First-principles data

Calculations on Mg₃TeO₆ (space group R3̄) with r2SCAN+rVV10 yield a crystallographic density Dx of 4.53 g/cc, an E_compound − E_competing phases of -47 meV per atom and a cohesive energy per atom of 4.90 eV per atom. As measured, Mg3TeO6 (R-3) has a density of 4.45 g/cm³ (single crystal, X-ray density, X-ray diffraction).
Calculations on Ag₂CaGe₂ (space group I4/mmm) with PBEsol yield a volume of 19.9 Å³/atom. In the lab, it shows a volume of 20.49 Å³/atom (diffraction).
With r2SCAN, we obtain for ScLaS₃ (space group Pnma) a r2SCAN high-frequency relative permittivity of 7.15.
With r2SCAN, we obtain for Zn₁₅Pd₂Sr₂ (space group R3̄m) a r2SCAN resistivity of a square wire of width 8 nm at 300 K of 30.9 uOhm cm.
Calculations on ZrSc₃N₄ (space group Cmmm) with r2SCAN yield a line resistivity at 8 nm linewidth and 300 K (square cross-section, r2SCAN with any spin-orbit coupling correction) of 25.9 uOhm cm, a Drude relaxation time at 300 K (r2SCAN, with any spin-orbit correction) of 17.1 fs, a phonon-limited resistivity at 77 K from the Ziman formula (r2SCAN, including any spin-orbit correction) of 0.39 uOhm cm, a Drude plasma frequency from r2SCAN, SOC-corrected where applicable of 5.07 eV, a d ln ρe-ph/dT at T = 300 K (r2SCAN, SOC-corrected where applicable) of 0.524 % per K and a resistivity anisotropy ρ_max/ρ_min of 1.01.
Calculations on CdAsP (space group Pna2₁) with at 0 K, r2SCAN yield a largest component of the clamped Pockels tensor of 2.75 pm/V, a maximum clamped electro-optic figure of merit n³r/ε (ε along the field) of 7.11 pm/V and a maximum clamped electro-optic figure of merit n³r of 86.0 pm/V.
Calculations on RhSc₃Si₃ (space group Pnma) with r2SCAN (remark: the magnetic order is undecided) yield a magnetic moment of 0.03 μB per atom.
With Boltzmann equation in r2SCAN, with Al's mass set to 69.7, we obtain for Al₂GaN₃ (space group Cmc2₁) (temperature: 300, mass of: Al, mass: 69.7) a wave-like tunneling fraction of the lattice thermal conductivity at 300 K from the Boltzmann transport equation in r2SCAN with the mass of one element altered of 0.14 %, a four-phonon contribution to the total scattering rate of heat-carrying phonons at 300 K with one element's mass modified (BTE, r2SCAN) of 5.1 %, a phonon mean free path at 50% cumulative lattice thermal conductivity at 300 K (BTE, r2SCAN, one element's mass changed) of 380.8 nm, a BTE-calculated LTC along the a axis at 300 K using r2SCAN with one element assigned a different mass of 208.49 W/(m K), a κL along b at 300 K (r2SCAN, phonon BTE, modified mass for one element) of 225.99 W/(m K) and a κL along c at 300 K (r2SCAN BTE, mass of one atomic species changed) of 229.52 W/(m K).
With r2SCAN, we obtain for Ni₅Nb₂ (space group Ibam) a magnetic moment of 0.00 μB per atom.
Calculations on Li2ThN2 (space group P-3m1) with r2SCAN yield a magnetic moment of 0.00 μB per atom.
Calculations on MgZn4O5 (space group Cm) (temperature: 300) with r2SCAN yield a lattice thermal conductivity along the c axis at 300 K (BTE, r2SCAN) of 22.41 W/(m K).
Calculations on a TaYN₂(102) slab (space group Pnma) with r2SCAN yield a surface energy per unit area of 2.14 J m-2.